DFT results

Experimentally, BeO (P63mc) has a volume of 6.90 Å³/atom (diffraction). With DFT (PBEsol), we obtain for wurtzite BeO [P63mc] a volume per atom of 6.9 Å³/atom.
Calculations on Nb3Ag [Pm-3m] with PET-OMat-S (machine-learned potential) yield a volume per atom of 18.2 Å³/atom.
As measured, CdSe (P63mc) has a volume of 28.05 Å³/atom (diffraction). With PET-OMAD-S (machine-learned potential), we obtain for cubic CdSe [F-43m] a volume per atom of 28.1 Å³/atom.
With DFT (PBEsol), we obtain for Al4PAs3 [R3m] a volume per atom of 22.3 Å³/atom.
Calculations on RbIn [Fd-3m] with DFT (r2SCAN) yield a volume per atom of 35.3 Å³/atom.
Measurements on Zn (P63/mmc) find a volume of 15.21 Å³/atom (diffraction). With DFT (PBEsol), we obtain for hcp Zn a volume per atom of 14.4 Å³/atom.
With DFT (PBEsol), we obtain for ScAu2 [I4/mmm] a volume per atom of 17.8 Å³/atom.
Calculations on NiAl3 [P-6m2] with DFT-LDA yield a volume per atom of 13.9 Å³/atom.
Calculations on In2PN [P-4m2] with DFT (PBE) yield a volume per atom of 20.8 Å³/atom.
Calculations on β1-Cu3Al [Fm-3m] (at 10 GPa) with PET-MAD-S 1.6 (machine-learned potential) yield a volume per atom of 11.3 Å³/atom.
Calculations on SnPb2S2Se [I4/mmm] with DFT (PBEsol) yield a volume per atom of 25.8 Å³/atom.
With PET-OMAD-S (machine-learned potential), we obtain for CaPd2P2 [I4/mmm] a volume per atom of 16.3 Å³/atom.